DFT results

Q: What does rVV10 give for Fr$_{4}$Sb$_{2}$Zn [R$\bar{3}$m]?
A: The lowest optical phonon frequency at Γ (imaginary shown as negative) is 18.77 cm⁻¹.

Task: estimate the OFR2 result for cubic antiperovskite Cu$_{3}$NPd.
Answer: volume 11.3 Å³ per atom

Task: estimate the HSE06+BSE result for Al$_{2}$GaN$_{3}$ [I4/mmm] (-2.4% biaxial strain parallel to (001)).
Answer: BSE refractive index at 589 nm 2.335
In the lab, Al2GaN3 (alloy, P63mc) shows a refractive index of 2.176 (film, in the basal plane, prism coupling at 632.8 nm).

Task: estimate the PBEsol result for CrO [P4$_{2}$/mmc] (remark: not the ground state).
Answer: lowest optical phonon frequency at Γ (imaginary shown as negative) 202.2 cm⁻¹

Q: What does SevenNet-0 (machine-learned potential) give for Ge$_{3}$PbSi$_{3}$Sn [Pm] (-0.8% biaxial strain parallel to (001))?
A: The lowest optical phonon frequency at Γ (imaginary shown as negative) is 37.85 cm⁻¹.

Task: estimate the PBEsol result for Br$_{2}$Cl$_{4}$Cs$_{2}$Se [I4/mmm].
Answer: static ε$_{r}$ 7.6

Task: estimate the PBEsol result for Al$_{3}$CoSc$_{3}$Sn$_{2}$ [P$\bar{6}$2m] (keeping the Sc$_{3}$CoAl$_{3}$Ge$_{2}$ lattice).
Answer: phonon-induced electrical resistivity parallel to the basal plane at room temperature 23.42 micro-ohm cm, ρ$_{ph}$(300 K) along c 22.70 micro-ohm cm, dimensionless electron–phonon coupling λ$_{el}$-ph 0.172 and electron mean free path λ (300 K) 11.17 nm

Q: What does HSE03 give for HfCrAg [P4/nmm] (on the lattice of HfNbAg)?
A: The calculated electronic band gap is 0.00 eV.

Task: estimate the TM result for RbCsPtC2 [P3m1].
Answer: volume 27.2 Å³ per atom

Task: estimate the PBEsol result for O$_{6}$PbSnTi$_{2}$ [P4mm].
Answer: Debye temperature derived from elastic moduli 309.0 K

Q: What does HSEsol give for CrLi$_{8}$ [I4/mmm]?
A: The calculated electronic band gap is 0.00 eV.

Task: estimate the PBEsol result for GeSi$_{3}$TaW [Amm2].
Answer: incompressibility 202 GPa

Q: What does HSE06 give for GeNi [P4/nmm] (-3% biaxial strain parallel to (110))?
A: The calculated electronic band gap is 0.00 eV.

Task: estimate the PBEsol+DMFT result for Cl$_{6}$MoNa [R$\bar{3}$] (under uniaxial strain of +3% in the [0001] direction).
Answer: max. long-lived d moment (PM state) 0.911 Bohr magnetons, max. instantaneous d moment 1.815 Bohr magnetons and quasiparticle mass renormalisation 1.766

Task: estimate the SevenNet-l3i5 (machine-learned potential) result for AsC$_{2}$Hf$_{4}$Te [P$\bar{6}$m2].
Answer: Hill-averaged shear modulus G$_{H}$ 64.16 GPa, polycrystalline Young's modulus (Hill) 170.6 GPa, elastic constant C$_{11}$ 252.6 GPa, elastic constant C$_{12}$ 118.1 GPa, elastic constant C$_{13}$ 129.7 GPa and elastic constant C$_{33}$ 238.9 GPa

Q: What does HSE06 give for CHf$_{2}$Pb MAX phase (+1.5% biaxial strain parallel to (0001))?
A: The volume is 18.3 Å³ per atom.